{"formula": "rhombohedral LiScS2", "sg": "R-3m", "case": "-1% biaxial strain in the (0001) plane", "xc": "DFT-r2SCAN", "remark": "without LO-TO splitting", "highest Γ-point phonon frequency [cm-1]": 379}
{"formula": "hexagonal TiAl", "sg": "P-6m2", "case": "+0.8% biaxial strain in the (11-20) plane", "xc": "EAM (force field)", "remark": "without LO-TO splitting", "highest Γ-point phonon frequency [cm-1]": 269}
{"formula": "cubic perovskite MgTiO3", "xc": "DFT-PBE", "remark": "without LO-TO splitting", "highest Γ-point phonon frequency [cm-1]": 615, "experiment": "MgTiO3 (R-3): highest zone-centre phonon 714 cm⁻¹ (powder, 293 K, Raman spectroscopy)"}
{"formula": "monoclinic Li3Mg2Bi2", "sg": "C2/m", "xc": "PET-MAD-S 1.6 (machine-learned potential)", "remark": "without LO-TO splitting", "highest Γ-point phonon frequency [cm-1]": 415}
{"formula": "TaTe4", "sg": "P4/mcc", "case": "-3.6% biaxial strain in the (001) plane, other dimensions held", "xc": "DFT-PBE", "remark": "without LO-TO splitting", "highest Γ-point phonon frequency [cm-1]": 181}
{"formula": "Al2AsSb", "sg": "R3m", "case": "+2% uniaxial strain along [11-20], other dimensions held", "xc": "DFT-r2SCAN", "remark": "without LO-TO splitting", "highest Γ-point phonon frequency [cm-1]": 355}
{"formula": "orthorhombic BiGaO3", "sg": "Imma", "xc": "SevenNet-l3i5 (machine-learned potential)", "remark": "without LO-TO splitting", "highest Γ-point phonon frequency [cm-1]": 631}
{"formula": "CuCo2Te4", "sg": "Fd-3m", "xc": "MACE-MPA-0 (machine-learned potential)", "remark": "without LO-TO splitting", "highest Γ-point phonon frequency [cm-1]": 248}
{"formula": "monoclinic Ta4Nb2N3", "sg": "Cm", "xc": "PET-OMat-S (machine-learned potential)", "remark": "without LO-TO splitting", "highest Γ-point phonon frequency [cm-1]": 613}
{"formula": "hexagonal Cs2Cd2Cl3Br3", "sg": "P-6m2", "xc": "PET-OMAD-S (machine-learned potential)", "remark": "without LO-TO splitting", "highest Γ-point phonon frequency [cm-1]": 236}
{"formula": "sulvanite Cu3NbS4", "case": "+2% uniaxial strain along [001], other dimensions held", "xc": "DFT (LDA)", "remark": "without LO-TO splitting", "highest Γ-point phonon frequency [cm-1]": 441, "experiment": "unstrained Cu3NbS4 (P-43m): highest zone-centre phonon 440 cm⁻¹ (infrared reflectivity)"}
{"formula": "trigonal InAl2Sb3", "sg": "P3m1", "case": "+1.5% uniaxial strain along [1-100], other dimensions held", "xc": "DFT-PBE", "remark": "without LO-TO splitting", "highest Γ-point phonon frequency [cm-1]": 305}
{"formula": "monoclinic CdZn2SeTe2", "sg": "Cm", "xc": "MACE-MPA-0 (machine-learned potential)", "remark": "without LO-TO splitting", "highest Γ-point phonon frequency [cm-1]": 191}
{"formula": "NbTeSe", "case": "nanosheet", "xc": "DFT-PBEsol", "remark": "without LO-TO splitting", "highest Γ-point phonon frequency [cm-1]": 276}
{"formula": "tetragonal ordered KCl0.5I0.5", "sg": "P4/mmm", "xc": "DFT-r2SCAN", "remark": "without LO-TO splitting", "highest Γ-point phonon frequency [cm-1]": 154}
{"formula": "MgHfTiO5", "sg": "Amm2", "xc": "SevenNet-0 (machine-learned potential)", "remark": "without LO-TO splitting", "highest Γ-point phonon frequency [cm-1]": 723}